Simulation summary

compound  space group  system  theory  calculated Eg [eV]  expt.
BaScGeF  P4/nmm  +2% biaxial strain in the (110) plane  hybrid DFT (HSE06)  1.23  -
NbTiSi4  F222  -  HSE12s  0.00  -
Sn2O3  P21/c  -0.75% biaxial strain in the (001) plane  hybrid DFT (HSE06)  2.09  -
ZnIrFeHf  F-43m  -  r2SCAN+rVV10  0.00  -
PdPt7  Fm-3m  -  PBEsol+DMFT  0.00  -
W3Ti5  Cmmm  -  DFT (r2SCAN)  0.00  -
In2K  Imma  -  hybrid DFT (HSE06)  0.00  -
PbCdNa2  F-43m  -  DFT-PBEsol  0.00  -
Ga3Ni2Ru  P4/mmm  -  hybrid DFT (HSE06)  0.00  -
Cu3Nb2  Immm  -  vdW-DF2  0.00  -
ZnHgSi2P4  I-4  -  hybrid DFT (HSE06)  2.25  -
α-Bi2O3  P21/c  at 10 GPa  DFT (LDA)  1.95  Bi2O3 (P21/c) at ambient pressure: band gap = 2.8 eV (approximate)
SrSi2  P63mc  -  hybrid DFT (HSE06)  0.00  SrSi2 (SrSi2 type, P4332): band gap = 0.04 eV (thermal gap from carrier density at 180-300 K, Hall carrier density)
Sr2InTaO6  C2/m  -  TPSSh  5.11  Sr2InTaO6 (P21/c): band gap = 3.84 eV (powder, diffuse reflectance)
TlAuMg4  I422  -  rMGGAC  0.00  -
AlGa4PAs4  R3m  (0001)-plane biaxial strain: -2.25%, cell clamped out of plane  HSEsol  1.73  -
SnC2N4  Pn-3m  -  hybrid DFT (HSE06)  5.13  -
Ag2Cu2Rh  C2/m  -  hybrid DFT (HSE06)  0.00  -
magnesium cyanamide (MgCN2)  P63/mmc  uniaxial strain ∥ [1-100]: -3.6%  TASK  4.99  -
TlHgCl  P4/nmm  -  HSE12  0.00  -
BiNa3Sb2Te6  C2/m  -  hybrid DFT (HSE06)  1.24  -
InNaCs2I4  P2/m  -  DFT-PBEsol  2.53  -
ordered Zn0.5Cd0.5I2  P2221  -  hybrid DFT (HSE06)  3.67  -
Au6AgPd  Cmmm  -  MS-B86bl  0.00  -
In7P2As2Sb3  R3m  uniaxial strain ∥ [0001]: -2.4%  DFT-PBEsol  0.00  -
antiperovskite Ba3SnO  Pm-3m  -  DFT (LDA)  0.00  -
Ni2CaMgP2  P-3m1  -  hybrid DFT (HSE06)  0.00  -
Ba3CaO4  Pm-3m  -  DSH  4.71  -
SnTiHfO6  P312  -  AM05  2.06  -
GaIn2NaBr4  P2/m  in the NaIn2GaI4 lattice  evGW0@PBEsol  3.25  -
dimolybdenum nitride (Mo2N)  R-3m  -  HISS  0.00  Mo2N (phase not stated): band gap = 0 eV (a metal, no gap)
Ag7Ir  Fm-3m  +1.5% (001) biaxial strain  DFT-PBEsol  0.00  -